When GaIn4Sb5 [R3m, rhombohedral] is calculated with MACE-MPA-0 (machine-learned potential), the volume per atom is 35 Å³/atom.
When CCr2Mo2N3 [P3m1, trigonal] (biaxial ε_∥ = +1.5%, (10-10) plane) is calculated with PET-OMat-S (machine-learned potential), the volume per atom is 9 Å³/atom.
We ran PET-OMat-S+D3(BJ) (machine-learned potential) on Al2GaInN4 [P-42m, tetragonal] and found that its volume per atom is 12 Å³/atom.
We ran SevenNet-l3i5 (machine-learned potential) on Al3As4Ga5Sb4 [Cm, monoclinic] (uniaxial strain ∥ [100]: +2%) and found that its volume per atom is 27 Å³/atom.
When Si4TaTi3 [Pmmm, orthorhombic] is calculated with PBEsol, the volume per atom is 15 Å³/atom.
When AsNb [P-6m2, hexagonal] is calculated with r²SCAN, the volume per atom is 18 Å³/atom. As measured, AsNb (I41md) has a volume of 17.39 Å³/atom (diffraction).
We ran PBE on C2NbSi [P3m1, trigonal] (ordered, space group P3m1, 12% unlike pairs) and found that its volume per atom is 12 Å³/atom.
When AgCrO2 [C2/m, monoclinic] is calculated with r²SCAN, the volume per atom is 12 Å³/atom. Experiment gives AgCrO2 (R-3m) a volume of 11.90 Å³/atom (diffraction).
When polar orthorhombic HfO2 [Pca2_1, orthorhombic] (biaxial ε_∥ = +1%, (001) plane) is calculated with PET-OMat-S (machine-learned potential), the volume per atom is 11 Å³/atom. Experimentally, unstrained HfO2 (P21/c) has a volume of 11.53 Å³/atom (diffraction).
We ran LDA on NaSbTe2 [R-3m, rhombohedral] (uniaxial strain ∥ [0001]: +3.6%) and found that its volume per atom is 30 Å³/atom.
When AuIn4Ni6Pd [Pmm2, orthorhombic] (biaxial ε_∥ = +0.8%, (001) plane) is calculated with PBE, the volume per atom is 17 Å³/atom.
When Li2Pt [P6/mmm] is calculated with r²SCAN, the volume per atom is 14 Å³/atom. In experiments on Li2Pt (P6/mmm), the volume is 13.46 Å³/atom (diffraction).
When P4Si2Sr3 [C2/c, monoclinic] is calculated with PBEsol, the volume per atom is 24 Å³/atom.
We ran PET-OMAD-S (machine-learned potential) on Cu2N2Zr [P-3m1, trigonal] and found that its volume per atom is 11 Å³/atom.
When CoMnNiPt [Pmmm, orthorhombic] (biaxial ε_∥ = +1.5%, (001) plane) is calculated with SevenNet-0 (machine-learned potential), the volume per atom is 13 Å³/atom.
We ran SevenNet-l3i5 (machine-learned potential) on MgZn2-type Ru2Zr (at p = 4.5 GPa) and found that its volume per atom is 16 Å³/atom. Experiment gives Ru2Zr (P63/mmc) at ambient pressure a volume of 16.23 Å³/atom (diffraction).
We ran PBE+D3(BJ) on VPt3Se8 [P-3m1] (+2% uniaxial strain along [1-100]) and found that its volume per atom is 20 Å³/atom.
When CdBeTiPb2 [P4/nmm] is calculated with PBE, the volume per atom is 24 Å³/atom.
When Cu3Au-type Ir3Ta (biaxial ε_∥ = +2.25%, (001) plane) is calculated with PBEsol, the volume per atom is 15 Å³/atom. In the lab, unstrained Ir3Ta (Pm-3m) shows a volume of 14.67 Å³/atom (diffraction).
We ran MACE-MPA-0 (machine-learned potential) on CdSiCSe [P3m1] and found that its volume per atom is 20 Å³/atom.
When CaCdC2O6 [R-3] is calculated with PET-OMat-S (machine-learned potential), the volume per atom is 12 Å³/atom.
We ran r²SCAN+rVV10 on S2Ti [P-3m1, trigonal] (biaxial ε_∥ = +1.5%, (0001) plane) and found that its volume per atom is 20 Å³/atom. In experiments on unstrained S2Ti (P-3m1), the volume is 18.96 Å³/atom (diffraction).
We ran PW91 on NiSe [Fm-3m] (+1.5% biaxial strain in the (001) plane) and found that its volume per atom is 16 Å³/atom. When unstrained NiSe (P63/mmc) is measured, the volume is 15.51 Å³/atom (diffraction).
When MoO6S [Pmn2_1, orthorhombic] (at p = 0.5 GPa) is calculated with rev-vdW-DF2, the volume per atom is 13 Å³/atom. As measured, MoO6S (C2/c) at ambient pressure has a volume of 14.08 Å³/atom (153 K, diffraction).
We ran PBE on AsBa2BiZn [Ima2, orthorhombic] (uniaxial strain ∥ [100]: +0.8%) and found that its volume per atom is 35 Å³/atom.
We ran PBEsol on rutile-type O2W and found that its volume per atom is 11 Å³/atom. Measurements on O2W (P21/c) find a volume of 11.09 Å³/atom (diffraction).
When ZrGeO4 [P-4m2] is calculated with LDA, the volume per atom is 10 Å³/atom. Experimentally, ZrGeO4 (I41/a) has a volume of 10.41 Å³/atom (diffraction).
We ran PET-OMAD-S (machine-learned potential) on PtRu [P4/mmm, tetragonal] (biaxial ε_∥ = +0.8%, (001) plane) and found that its volume per atom is 14 Å³/atom.
When alpha-Sn (at p = 2 GPa) is calculated with GFN1-xTB (tight binding), the volume per atom is 33 Å³/atom. Experiment gives Sn (Fd-3m) at ambient pressure a volume of 34.19 Å³/atom (diffraction).
When BaPbSn2S4 [C2/m] (+1.5% biaxial strain in the (010) plane) is calculated with PBEsol, the volume per atom is 27 Å³/atom.
We ran PBE on O2Sn [P6_222, hexagonal] and found that its volume per atom is 23 Å³/atom. Measurements on O2Sn (P42/mnm) find a volume of 11.91 Å³/atom (diffraction).
We ran LDA on Ga3InSSe3 [P3m1, trigonal] (at p = 1.5 GPa) and found that its volume per atom is 23 Å³/atom.